First-principles data

Crystal; Space group; Case; experimental value; Method; Remark; Result
HfCu2Al; Fm-3m; in the TiCu2Al lattice; -; PBEsol; -; calculated electronic band gap 0.00 eV
CoAlSi; P2_1/m; under 9 GPa pressure; -; LAK; -; calculated electronic band gap 0.00 eV
K2TeSOF4; Cm; -; -; r2SCAN; -; V/N 20.2 Å³/atom
zinc-blende CdTe; -; +2% biaxial strain parallel to (111); -; r2SCAN; -; "E(ε) − E(0) 5.783 meV/atom; direction-averaged in-plane stress σip (positive for tension) 1.385 GPa"
ZnPbF6; R-3; -; -; HSE12s; -; calculated electronic band gap 4.56 eV
CaLaNiCu; Amm2; -; -; r2SCAN; -; "cell length a 4.136 Å; cell parameter along the b axis 4.010 Å; lattice constant c 11.20 Å; density 5.386 g/cc; ⟨dNN⟩ 2.760 Å; shortest center-to-vertex distance in the Ni coordination polyhedron 2.525 Å"
Ba2V3O9; P2_1; -; volume 14.70 Å³/atom (diffraction); PBEsol; -; V/N 14.6 Å³/atom
PdSb2; Pnnm; +1.2% uniaxial deformation along [010]; -; PET-OMAD-S (machine-learned potential); -; frequency of the lowest Γ-point optical mode (negative values denote imaginary frequencies) 66.22 cm⁻¹
Cu3Au-type NbIr3; -; +1% uniaxial deformation along [110]; -; r2SCAN; -; "near-Fermi-level density of states (DOS, window half-width ≈ 0.2 eV) 0.349 states/eV per atom; mean carrier speed at the Fermi energy 6.524 10⁵ m/s; E(ε) − E(0) 2.551 meV/atom; uniaxial stress (tension positive) 5.424 GPa"
Cr2Co; Fd-3m; -0.5% biaxial strain parallel to (111); -; PBEsol; -; frequency of the lowest Γ-point optical mode (negative values denote imaginary frequencies) 141.9 cm⁻¹
LiInO2; I-42d; -; -; r2SCAN; -; V/N 12.8 Å³/atom
ordered Sn0.5Si0.125Ge0.375; R3m; -; -; AM05+SOC; -; near-Fermi-level density of states (DOS, window half-width ≈ 0.2 eV) 0.121 states/eV per atom
Zr2GaSb3; P-4m2; -; -; SevenNet-0 (machine-learned potential); -; "elastic stiffness constant C44 2.96 GPa; Voigt-Reuss-Hill Poisson ratio ν_VRH 0.426; aggregate compressional wave velocity VP 3.850 km/s; shear sound speed (polycrystalline) 1.383 km/s; Debye temperature derived from elastic moduli 164.8 K"
AuCoSe2; P6_3/mmc; in the AuCoS2 lattice; -; M11-L; -; calculated direct band gap 1.916 eV
TlAsF6; R-3m; on the lattice of TlSbF6; -; HSE06; -; calculated electronic band gap 6.51 eV
Ga3AlN2P2; P3m1; -; -; HSE06; -; near-Fermi-level density of states (DOS, window half-width ≈ 0.2 eV) 0.042 states/eV per atom
MgCo5; P-62m; -; -; AM05; -; net magnetic moment μ 1.20 μB per atom
LaYAl2In2; P-3m1; -; -; PET-OMAD-S (machine-learned potential); -; "elastic stiffness constant C44 52.02 GPa; Voigt-Reuss-Hill Poisson ratio ν_VRH 0.239; aggregate compressional wave velocity VP 4.324 km/s; shear sound speed (polycrystalline) 2.533 km/s; Debye temperature derived from elastic moduli 289.7 K"
gamma-TiAl; P4/mmm; -; -; LDA; -; frequency of the lowest Γ-point optical mode (negative values denote imaginary frequencies) 274.4 cm⁻¹
ScGe; Cmcm; +0.8% biaxial strain parallel to (001); -; HSE06; without LO-TO splitting; ω_max(Γ) 268 cm⁻¹
MoIr2Ga; P4/mmm; -; -; PBEsol; -; E_f -0.39 eV/atom
GaAl2P2Sb; I-4m2; -3.6% axial strain along [001] at fixed cross-section; -; rSCAN; -; "E(ε) − E(0) 11.20 meV/atom; uniaxial stress (tension positive) -4.363 GPa"
Na2Ga2TeSe3; C2; -; -; PBEsol; -; V/N 27.6 Å³/atom
AuAt; F-43m; -; -; HSE06; -; "shear modulus (VRH average) 7.33 GPa; VRH Young's modulus 20.57 GPa; elastic stiffness constant C11 40.56 GPa; elastic stiffness constant C12 32.93 GPa; elastic stiffness constant C44 11.33 GPa; Voigt-Reuss-Hill Poisson ratio ν_VRH 0.403"
Sr3Ca3Co2CuAl3; Cm; -; -; WC; -; calculated electronic band gap 0.00 eV
RbAcS2; P6_3/mmc; -; -; HSE06; -; bulk elastic modulus 35 GPa
Hf2MoFe; Fm-3m; -; -; PBEsol; without LO-TO splitting; ω_max(Γ) 191 cm⁻¹
DyPtSi3; I4mm; -; -; PBEsol; -; net magnetic moment μ 0.92 μB per atom
Ti2MnIr2CuGa2; P-4m2; -; -; r2SCAN; without LO-TO splitting; ω_max(Γ) 315 cm⁻¹
2H-TaSe2; -; strained +3.38% in shear between [1-100] and [0001]; -; r²SCAN+D3(BJ); -; frequency of the lowest Γ-point optical mode (negative values denote imaginary frequencies) 16.06 cm⁻¹
AlInGa2N2As2; Pm; +4.5% biaxial strain parallel to (001); -; HSE06; -; calculated electronic band gap 0.52 eV
Ge6SiC; R3m; +1% uniaxial deformation along [0001]; -; GFN1-xTB (tight binding); -; calculated electronic band gap 0.00 eV